Calculated properties

Q: What does PET-OMat-S (machine-learned potential) give for CuCl2 (space group #166) (remark: doubtful: it includes the strain energy of another functional's geometry)?
A: The heat of formation is -0.60 eV atom⁻¹.
When CuCl2 (C2/m) is measured, the formation enthalpy is -224 kJ/mol (298 K).

Task: estimate the r2SCAN meta-GGA result for Sc2AlN3 (space group #139).
Answer: cell volume per atom 10.5 Å3/atom

Q: What does DFT (PBEsol) give for 2H-SiC (space group P63mc)?
A: The frequency of the lowest Γ-point optical mode (negative values denote imaginary frequencies) is 253.4 cm-1.

Q: What does MACE-MPA-0 (machine-learned potential) give for C54 TiSi2 (space group #70) (under uniaxial strain of -1% in the [001] direction)?
A: The cell volume per atom is 13.9 Å3/atom.
In experiments on unstrained TiSi2 (Fddd), the volume is 14.14 Å³/atom (diffraction).

Q: What does MACE-MPA-0 (machine-learned potential) give for LaIr5 (space group #191) (remark: without LO-TO splitting)?
A: The highest phonon wavenumber at q = 0 (without LO–TO splitting) is 171 cm-1.

Q: What does DFT-LDA give for Ge3Si (space group #115)?
A: The cell volume per atom is 21.2 Å3/atom.

Task: estimate the SevenNet-0 (machine-learned potential) result for hexagonal BN (remark: doubtful: it includes the strain energy of another functional's geometry).
Answer: ΔE relative to P-6m2 1.15 meV atom⁻¹

Task: estimate the DFT (PBE) result for Li2TaNbO6 (space group R-3).
Answer: orientationally averaged effective hole mass (harmonic average) 1.849 m₀, modulus of rigidity (Hill average) 98.52 GPa, E_VRH 240.5 GPa, single-crystal elastic constant C11 264.6 GPa and single-crystal elastic constant C12 50.41 GPa

Q: What does MACE-MPA-0+D3(BJ) (machine-learned potential) give for WMoS4 (space group #6) (+2.25% (001) biaxial strain, out-of-plane dimension fixed)?
A: The energy difference ΔE with respect to the unstrained lattice is 18.10 meV atom⁻¹ and the mean in-plane normal stress in the tension-positive convention is 6.845 GPa.

Q: What does PET-OMat-S (machine-learned potential) give for CdZnSSe (space group #156) (remark: without LO-TO splitting)?
A: The highest phonon wavenumber at q = 0 (without LO–TO splitting) is 278 cm-1.

Task: estimate the MACE-MPA-0 (machine-learned potential) result for KSe3Cl (space group #160).
Answer: cell volume per atom 32.0 Å3/atom

Task: estimate the DFT (PBEsol) result for Pb2SeTe (space group #26) (+3% equibiaxial strain in (100)) (remark: doubtful).
Answer: energy difference ΔE with respect to the unstrained lattice 9.656 meV atom⁻¹

Task: estimate the RPBE result for YF3 (space group #164).
Answer: cell volume per atom 15.3 Å3/atom
Experiment gives YF3 (Pnma) a volume of 11.96 Å³/atom (diffraction).

Q: What does PBE+U give for La3YV4O16 (space group #21)?
A: The max. atomic spin moment ms is 0.000 μB.

Q: What does PET-OMAD-S+D3(BJ) (machine-learned potential) give for kochkarite (PbBi4Te7) (space group P-3m1) (+1.5% biaxial strain in the (0001) plane)?
A: The cell volume per atom is 31.9 Å3/atom.

Task: estimate the DFT (PBEsol) result for Mg5Hg2O7 (space group R-3m).
Answer: average electron effective mass 0.25 m₀

Task: estimate the DFT (PBE) result for Li3Zn2 (space group #166).
Answer: average DOS within approximately ±0.2 eV of the Fermi level 0.352 states/eV per atom

Q: What does CHGNet 0.3.0 (machine-learned potential) give for spinel MgV2O4 (remark: not the ground state)?
A: The modulus of rigidity (Hill average) is 19.72 GPa, the E_VRH is 55.65 GPa, the single-crystal elastic constant C11 is 116.0 GPa, the single-crystal elastic constant C12 is 98.73 GPa, the single-crystal elastic constant C44 is 33.93 GPa and the Poisson's ratio from the Hill-averaged bulk and shear moduli is 0.411.

Task: estimate the PBEsol+U result for HfSiO4 (space group #65).
Answer: cell volume per atom 10.2 Å3/atom
As measured, HfSiO4 (I41/amd) has a volume of 10.73 Å³/atom (diffraction).

Q: What does PBE+U give for Ni3O4 (space group Fd-3m)?
A: The average DOS within approximately ±0.4 eV of the Fermi level is 0.585 states/eV per atom.

Q: What does DFT (PBE) give for WMo2CrN4 (space group #156) (-1.5% equibiaxial strain in (0001)) (remark: doubtful)?
A: The a is 2.798 Å, the lattice parameter c is 11.19 Å, the volumetric mass density is 10.59 g cm⁻³, the mean distance to the closest neighbouring atom is 2.112 Å, the minimum first-shell distance around Mo is 2.138 Å and the maximum first-shell Mo–neighbour separation r_max is 2.232 Å.

Q: What does DFT (PBEsol) give for ScTaB4 (space group #47) (remark: doubtful: it includes the strain energy of another functional's geometry)?
A: The heat of formation is -0.97 eV atom⁻¹.

Q: What does HSEsol give for a 2D form of HfSnTe4 (remark: doubtful: this k-mesh is coarse for a metal)?
A: The work function Φ is 5.46 eV.

Q: What does PBE+D3(BJ) give for In3GaSe4 (space group #156)?
A: The a is 3.962 Å, the lattice parameter c is 16.60 Å, the volumetric mass density is 5.373 g cm⁻³ and the mean distance to the closest neighbouring atom is 2.616 Å.